Simulation summary

Calculations on cubic cesium hexachloroiridate [Fm-3m, no. 225] with GGA-PBEsol yield a lattice constant a of 10.11 Å, a density of 4.309 g/cm³ and a mean distance to the nearest neighbour of 2.600 Å. When Cs2IrCl6 (Fm-3m) is measured, a = 10.212 Å.

With CHGNet 0.3.0+D3(BJ) (machine-learned potential), we obtain for Sc2AlN3 [P-3m1] (-1.6% uniaxial strain along [0001]) (remark: without LO-TO splitting) a highest zone-center phonon of 635 cm-1.

With GGA-PBE, we obtain for ScInGaN3 [Cm] a computed band gap of 1.5 eV.

Calculations on tetragonal SnBaO2S [P4/mmm, no. 123] (at 2 GPa) with r2SCAN meta-GGA (remark: doubtful) yield a density of states within about 0.2 eV of the Fermi level of 0.052 states/eV per atom.

With r2SCAN meta-GGA, we obtain for monoclinic NiCo2PtB4 [Pm, no. 6] (-1.5% biaxial strain in the (100) plane, other dimensions held) a mean distance to the nearest neighbour of 1.949 Å, a shortest distance from Ni to its first shell of neighbours of 2.069 Å and a longest distance from Ni to its first shell of neighbours of 2.194 Å.

With EAM (force field), we obtain for orthorhombic Ni3PtCo2Fe2 [Pmm2, no. 25] (remark: without LO-TO splitting) a highest zone-center phonon of 300 cm-1.

Calculations on monoclinic PdAg2P2O7 [C2/c, no. 15] (+2% biaxial strain in the (010) plane) with HSE06@PBE yield a computed band gap of 3.0 eV.

Calculations on orthorhombic Mo3WTe8 [Imm2, no. 44] with r2SCAN+rVV10 (remark: doubtful: it includes the strain energy of another functional's geometry) yield a formation energy of -0.2 eV/atom.

With r2SCAN meta-GGA, we obtain for trigonal Al3Pt2 [P-3m1, no. 164] (at 8 GPa) a density of states within about 0.2 eV of the Fermi level of 0.158 states/eV per atom and a melting point of 1829 K. As measured, Al3Pt2 (P-3m1) at ambient pressure has a melting point of 1800 K (thermal analysis).

With PBE+D3(BJ), we obtain for a free-standing 2D crystal of arsenic(III) sulfide (+2% uniaxial strain in its plane, at right angles to a shortest lattice vector) an ionization potential of 5.6 eV.

Calculations on Au4Pb2P3Sb [Cm] with GGA-PBEsol yield a lattice constant a of 11.61 Å, a lattice constant b of 3.373 Å, a lattice constant c of 11.64 Å, a density of 10.33 g/cm³, a mean distance to the nearest neighbour of 2.431 Å and a β of the conventional cell of 92.32 °.

With DFT-LDA, we obtain for ReSSe [P-3m1] a density of states within about 0.2 eV of the Fermi level of 0.627 states/eV per atom, a shear modulus (Hill average) of 34.00 GPa, a Young's modulus (Hill average) of 86.45 GPa, an elastic constant C11 of 153.4 GPa, an elastic constant C12 of 4.28 GPa and an elastic constant C13 of 47.32 GPa.

With MACE-MPA-0 (machine-learned potential), we obtain for tetragonal NbTaSe5 [I4mm, no. 107] a volume of 41 Å³/atom.

Calculations on HfZrCN [P4/mmm] with GGA-PBEsol yield an elastic constant C13 of 107.1 GPa, an elastic constant C33 of 576.0 GPa, an elastic constant C44 of 173.3 GPa, a Poisson's ratio (Hill average) of 0.203, a longitudinal speed of sound in a polycrystal of 7.166 km/s and a transverse speed of sound in a polycrystal of 4.373 km/s.

Calculations on In3Al3P2Sb4 [P3m1] (at 2 GPa) with r2SCAN meta-GGA yield a lattice constant a of 4.304 Å, a lattice constant c of 21.03 Å, a density of 4.796 g/cm³, a mean distance to the nearest neighbour of 2.548 Å, a shortest distance from Sb to its first shell of neighbours of 2.638 Å and a longest distance from Sb to its first shell of neighbours of 2.803 Å.

With r2SCAN meta-GGA, we obtain for Cu3Sn [P63/mmc] (+1.5% uniaxial strain along [1-100]) a uniaxial stress, positive in tension of 0.983 GPa.

Calculations on monoclinic Al4Ni3 [C2/m, no. 12] with MEAM (force field) (remark: doubtful: it relaxed to a cell whose proportions differ from the given one's by over 8%) yield a volume of 14 Å³/atom.

With GGA-PBE, we obtain for tetragonal Zr3GeO8 [I-42m, no. 121] (+2% uniaxial strain along [110]) a volume of 11 Å³/atom. In the lab, unstrained Zr3GeO8 (I-42m) shows a volume of 10.91 Å³/atom (diffraction).

With SCAN, we obtain for Heusler Co2ZnGe (on the lattice of FeCo2Ge) a computed band gap of 0.0 eV.

With r2SCAN meta-GGA, we obtain for rhombohedral AlInSc3N5 [R3m, no. 160] (+2% biaxial strain in the (0001) plane) a hole mass (harmonic mean over directions) of 0.619 m_e, an energy relative to the unstrained cell of 13.19 meV/atom and a mean in-plane stress, positive in tension of 9.424 GPa.

Calculations on BaHCl [P63/mmc] with GGA-PBEsol (remark: without LO-TO splitting) yield a highest zone-center phonon of 911 cm-1.

Calculations on monoclinic WSnO5 [Pm, no. 6] (at 5 GPa) with GGA-PBE yield a volume of 13 Å³/atom.

Calculations on rhombohedral NbBiLi2O6 [R-3, no. 148] with GGA-PBEsol (remark: without LO-TO splitting) yield a highest zone-center phonon of 752 cm-1.

Calculations on trigonal AlScP2 [P3m1, no. 156] with PET-OMat-S (machine-learned potential) yield a formation energy of -0.7 eV/atom.

Calculations on orthorhombic Sb2SSeI2 [Pmn2_1, no. 31] with SevenNet-0+D3(BJ) (machine-learned potential) yield a bulk modulus of 21 GPa.

With PET-OMat-S (machine-learned potential), we obtain for monoclinic VBiTe4 [P2/m, no. 10] (-2.4% biaxial strain in the (001) plane) (remark: doubtful: it relaxed to a cell whose proportions differ from the given one's by over 8%) a volume of 30 Å³/atom.

With MACE-MPA-0 (machine-learned potential), we obtain for L12 Pd3Ti [Pm-3m, no. 221] (remark: without LO-TO splitting) a highest zone-center phonon of 215 cm-1.

Calculations on monoclinic Al2InAsSb2 [Cm, no. 8] with MACE-MPA-0 (machine-learned potential) yield a volume of 29 Å³/atom.

With MACE-MPA-0 (machine-learned potential), we obtain for hexagonal silicon pyrophosphate [P6_3/m, no. 176] a volume of 12 Å³/atom. Experiment gives SiP2O7 (P21/c) a volume of 11.01 Å³/atom (diffraction).

With GGA-PBE, we obtain for trigonal Si3CGe2 [P3m1, no. 156] a formation energy of 0.3 eV/atom.

Calculations on orthorhombic GaAl3Sb2As2 [Cmm2, no. 35] (+2.4% biaxial strain in the (001) plane) with PET-OMAD-S (machine-learned potential) yield an energy relative to the unstrained cell of 7.683 meV/atom and a mean in-plane stress, positive in tension of 1.911 GPa.

Calculations on tetradymite-type Sb2SeTe2 with PET-OMAD-S+D3(BJ) (machine-learned potential) yield an energy relative to the C2/m structure of -46.84 meV/atom.